DFT results

CH8AsN3O4 [P21/c], under 4 GPa by HSE06+D3 -> calculated band gap 5.72 eV
MnPb4S2Te3 [I4mm] by PBEsol -> E_form -0.29 eV per atom
SrB2PtO6 [R-3], -3.6% biaxial strain in the (0001) plane, other dimensions held by mBJ -> conduction-band effective mass 1.98 m_0
Zr2MnCu [Immm], -3% equibiaxial strain in (001) by PBEsol -> volume per atom 15.7 Å³ per atom
CoN (cobalt mononitride) [Fm-3m] by MACE-MPA-0 (machine-learned potential) -> volume per atom 8.2 Å³ per atom
IrTe6Br3 [R-3c], uniaxial ε_[0001] = +1.5%, ε_⊥ = 0 by LDA -> calculated band gap 0.92 eV
GeNbF6 [Fm-3m] by PET-MAD-S 1.6 (machine-learned potential) -> lowest Γ-point phonon frequency excluding acoustic modes (imaginary reported as negative) -38.30 1/cm
Sc2Si4O11 [P-1], under uniaxial strain of +0.8% in the [100] direction by rev-vdW-DF2 -> volume per atom 14.7 Å³ per atom
Ag8Al [C2/m] by r²SCAN (remark: doubtful) -> DOS within ~0.2 eV of E_F 0.228 states/eV per atom
Ti2CuAl [P21/m] by r²SCAN -> DOS within ~0.2 eV of E_F 0.687 states/eV per atom
CuGaTe2 (copper gallium telluride) [P-4m2] by mBJ -> calculated minimum direct band gap 0.506 eV; vs measured: CuGaTe2 (chalcopyrite, I-42d): band gap 1.23 eV
In3AlAs2Sb2 [Amm2], on the lattice of In3AlP2Sb2 by r²SCAN -> average nearest-neighbor distance 2.568 Å, average distance from the As site to its 4 nearest neighbors 2.593 Å
L12 Fe3Ga, under uniaxial strain of -0.75% in the [111] direction by PBEsol -> DOS within ~0.2 eV of E_F 0.562 states/eV per atom, average band velocity magnitude at E_F 2.647 10⁵ m/s, spin polarization near the Fermi level -2.46 %, max. atomic spin moment m_s 2.298 μ_B, magnetocrystalline anisotropy energy E_MCA (positive favors an easy axis) -0.004 meV/atom, magnetocrystalline anisotropy constant K (K > 0 for an easy axis) -0.059 MJ/m³; vs measured: unstrained Fe3Ga (Fm-3m): ordered moment 1.7 μB (for Fe)
InAl4P4Sb [R3m] by PET-OMAD-S (machine-learned potential) -> volume per atom 22.9 Å³ per atom
Ce2S2Te [P-3m1] by PET-OMat-S (machine-learned potential) -> bulk modulus K 48 GPa
Bi2O2Se (bismuth oxyselenide) [I4/mmm], sheared by +1.5% between the [001] and [100] axes by LDA -> conduction-band effective mass 0.17 m_0; vs measured: unstrained Bi2O2Se (I4/mmm): electron mass 0.13 m_e (in the basal plane, Shubnikov-de Haas oscillations)
Ba4SnGeBi4 [Cm] by optPBE-vdW -> volume per atom 39.3 Å³ per atom
Ge2Si3C2 [R3m], under 3 GPa by GFN1-xTB (tight binding) -> DOS within ~0.4 eV of E_F 0.140 states/eV per atom
Mo2Ti3Hf2N7 [R3m] by r²SCAN -> ρ 9.139 g/cc, average nearest-neighbor distance 2.156 Å, length of lattice vector a 3.072 Å, cell parameter along the c axis 52.71 Å, average distance from the Mo site to its 6 nearest neighbors 2.200 Å
thortveitite-type In2Ge2O7 [C2/m], +3% shear strain between [001] and [010] by HSE06 -> conduction-band effective mass 0.28 m_0
CaGa4O7 [C2/c], under uniaxial strain of +0.5% in the [010] direction by PBEsol -> calculated band gap 2.64 eV
Gd2B3C2 [Cmmm], under uniaxial strain of +1.5% in the [001] direction by PBEsol -> magnetic moment per atom 2.03 μB/atom
NaCl-type gallium telluride, under uniaxial strain of -0.75% in the [001] direction by MACE-MPA-0 (machine-learned potential) -> volume per atom 25.9 Å³ per atom; vs measured: unstrained GaTe (C2/m): volume 29.94 Å³/atom (diffraction)
Pd2AgCu2In [P-6m2], under 16 GPa by r²SCAN -> volume per atom 13.9 Å³ per atom